Formula; Space group; Case; lab value; Functional; Remark; Result
Cd3SSe2; P3m1; -; -; MACE-MPA-0 (machine-learned potential); without LO-TO splitting; highest phonon wavenumber at q = 0 (without LO–TO splitting) 262 cm⁻¹
ZrVN2; P-6; -; -; DFT-r2SCAN; -; atomic volume 11 Å^3/atom
Zr2InAs; R3m; -; -; DFT-r2SCAN; -; calculated band gap Eg 0.0 eV
LuGaSe2; R-3m; -; -; DFT-PBEsol; without LO-TO splitting; highest phonon wavenumber at q = 0 (without LO–TO splitting) 169 cm⁻¹
Pb2BiNbO6; P4/mmm; -; -; PBEsol+U; -; density of electronic states g(E) within roughly 0.2 eV on either side of the Fermi level 0.213 states/eV per atom
NaLa2NbO6; R3; -; -; MACE-MPA-0 (machine-learned potential); -; bulk modulus B0 59 GPa
NbIr3Si4; R3; -; -; DFT-PBEsol; -; lowest Γ-point phonon frequency excluding acoustic modes (imaginary reported as negative) 72.19 cm⁻¹
FrAu2CuTe2; C2/m; -; -; DFT-PBEsol; -; calculated band gap Eg 0.7 eV
MoS3; Imma; -2% biaxial strain in the (001) plane; -; DFT-r2SCAN; -; atomic volume 19 Å^3/atom
stishovite (silicon(IV) oxide); -; -1% uniaxial strain along [100]; -; DFT-PBEsol; -; "strain-induced change in total energy 0.799 meV atom⁻¹; longitudinal stress in uniaxial tension (+) or compression (−) -3.168 GPa"
SrSb2Sc2O7; R32; -; -; MACE-MPA-0 (machine-learned potential); -; "elastic modulus C44 8.39 GPa; Poisson's ratio (Voigt–Reuss–Hill average) 0.352; longitudinal wave velocity of the polycrystalline aggregate 3.789 km s⁻¹; polycrystalline shear wave velocity 1.812 km s⁻¹; Debye temperature (elastic) 224.8 K"
LuTaC2; R-3m; -; -; DFT-HSE06; without LO-TO splitting; highest phonon wavenumber at q = 0 (without LO–TO splitting) 712 cm⁻¹
TiTaNi2Si2; Amm2; -; -; DFT-HSE06; -; heat of formation -0.4 eV atom⁻¹
Ba2LaTaO6; R-3; +1.6% uniaxial strain along [1-100]; -; DFT-r2SCAN; doubtful: the cells may differ in a second way, such as a distortion that only some of them made, so their differences needn't come from the stated change; lowest Γ-point phonon frequency excluding acoustic modes (imaginary reported as negative) 67.36 cm⁻¹
LiSrP; P-6m2; -; -; QSGW; -; calculated band gap Eg 1.9 eV
Cd3In3Bi3SeS2; Cm; -; -; PET-OMat-S (machine-learned potential); -; lowest Γ-point phonon frequency excluding acoustic modes (imaginary reported as negative) 26.37 cm⁻¹
Mn4Al3Si; P4/mmm; +1.5% biaxial strain in the (001) plane; -; DFT-PBEsol; -; strain perpendicular to the (001) plane -2.372 %
calcium nitride fluoride; Fd-3m; -; -; DFT-HSE06; doubtful; orientationally averaged effective hole mass (harmonic average) 2.711 m0
L12 Pt3In; -; -; volume = 15.86 Å³/atom (diffraction); r2SCAN+rVV10; -; atomic volume 16 Å^3/atom
Cd2Zn3S3Se2; R3m; -; -; Stillinger-Weber (force field); without LO-TO splitting; highest phonon wavenumber at q = 0 (without LO–TO splitting) 446 cm⁻¹
K2HfBrI5; I4mm; -; -; DFT-HSE06; -; calculated band gap Eg 2.9 eV
CaCd3O4; Pmmm; -; -; DFT-r2SCAN; doubtful; orientationally averaged effective hole mass (harmonic average) 0.783 m0
Ta3Mn2Fe; P4/mmm; -; -; DFT-r2SCAN; -; "elastic modulus C13 151.3 GPa; elastic modulus C33 407.7 GPa; elastic modulus C44 93.56 GPa; largest on-site spin moment 1.444 μB; Poisson's ratio (Voigt–Reuss–Hill average) 0.303; longitudinal wave velocity of the polycrystalline aggregate 5.288 km s⁻¹"
IrPdO4; Cmmm; -; -; MS2; -; magnetization M 0.2 μB/atom
YScSe2; R-3m; -; -; DFT-PBEsol; -; "density of electronic states g(E) within roughly 0.2 eV on either side of the Fermi level 0.554 states/eV per atom; ⟨vF⟩ 6.264 10⁵ m/s; G_VRH 38.76 GPa; VRH-averaged elastic modulus E 101.5 GPa; elastic modulus C11 139.3 GPa; elastic modulus C12 48.73 GPa"
Hf2N2Se; P63/mmc; -; -; PET-OMat-S (machine-learned potential); -; heat of formation -1.7 eV atom⁻¹
KAgBiCl6; C2; -; -; DFT-r2SCAN; -; heat of formation -1.2 eV atom⁻¹
Sr5S4Se; C2/m; -; -; DFT-HSE06; -; calculated band gap Eg 3.2 eV
Cs2Ba2AsSb; P4mm; -; -; TM; doubtful; orientationally averaged effective hole mass (harmonic average) 0.932 m0
BaV2PdO8; P-3; -; -; vdW-DF2; -; atomic volume 15 Å^3/atom
In2Te; Cmcm; -2% biaxial strain in the (100) plane; -; HISS+SOC; -; "density of electronic states g(E) within roughly 0.2 eV on either side of the Fermi level 0.282 states/eV per atom; strain-induced change in total energy 4.157 meV atom⁻¹; average in-plane stress (σxx + σyy)/2 (tensile > 0) -1.139 GPa"
CsRb2AgF4; Imm2; -; -; DFT-PBEsol; -; atomic volume 22 Å^3/atom